The v(S)× defect (next to 4 Sc and 1 V) in S₂ScSi₂V (space group P4mm, no. 99) (24-atom cell) was studied in GGA-PBE, where its density of states within about 0.4 eV of the Fermi energy equals 0.518 states/eV per atom, its spin polarisation near the Fermi level equals 13.23 %, its net μ_spin per cell equals 1.712 Bohr magnetons and its maximum spin magnetic moment on a single atom equals 0.841 Bohr magnetons.

Within LAK, the V(Sr)× defect (17-fold site) in ordered SrPd₂AsSb₀.₅P₀.₅ (space group P4mm, no. 99) (30-atom cell) is found to have a density of states within about 0.4 eV of the Fermi energy of 0.465 states/eV per atom.

ε-Fe2N-type tungsten hemicarbide was studied in GGA-PBE, where its density of states within about 0.4 eV of the Fermi energy equals 0.560 states/eV per atom.

Within r²SCAN, the V(Cl)× defect in ClCu₂N₂Sc (space group P-6m2, no. 187) (24-atom cell) is found to have a density of states within about 0.4 eV of the Fermi energy of 0.754 states/eV per atom.

Within r²SCAN+rVV10, ReMoO6 (space group P4mm) is found to have a density of states within about 0.4 eV of the Fermi energy of 0.175 states/eV per atom.

HfS₂Se₂W (space group P3m1, no. 156) was studied in LAK, where its density of states within about 0.4 eV of the Fermi energy equals 0.139 states/eV per atom.

Within GGA-PBEsol, Ag₃In (space group P-6m2, no. 187) (remark: doubtful) is found to have a density of states within about 0.4 eV of the Fermi energy of 0.305 states/eV per atom.

The P(Si) defect (next to 3 C) in CSi₃ (space group R-3m, no. 166) (4.17% P) was studied in SCAN, where its density of states within about 0.4 eV of the Fermi energy equals 0.174 states/eV per atom.

The Pt(Ni) defect (next to 2 Co, 9 Fe and 3 Ni) in CoFe₃Ni₂ (space group P3m1, no. 156) (8.33% Pt) was studied in GGA-PBEsol, where its density of states within about 0.4 eV of the Fermi energy equals 0.959 states/eV per atom, its spin polarisation near the Fermi level equals -47.43 %, its net μ_spin per cell equals 64.42 Bohr magnetons and its maximum spin magnetic moment on a single atom equals 2.653 Bohr magnetons.

Within DFT-LDA, MoReS₄ (space group P-1, no. 2) is found to have a density of states within about 0.4 eV of the Fermi energy of 0.413 states/eV per atom.

P substituting for Se in NbWSe2Te2 (space group P-6m2) (1 in 8) was studied in PBE+D3(BJ) (remark: doubtful), where its density of states within about 0.4 eV of the Fermi energy equals 0.578 states/eV per atom.

As measured, CoMnSi (Pnma) has an ordered moment of 2.2 μB (powder, for Mn, neutron diffraction). Within r²SCAN+rVV10, CoMnSi (space group Pnma, no. 62) is found to have a density of states within about 0.4 eV of the Fermi energy of 0.408 states/eV per atom, a spin polarisation near the Fermi level of -34.18 % and a maximum spin magnetic moment on a single atom of 3.103 Bohr magnetons.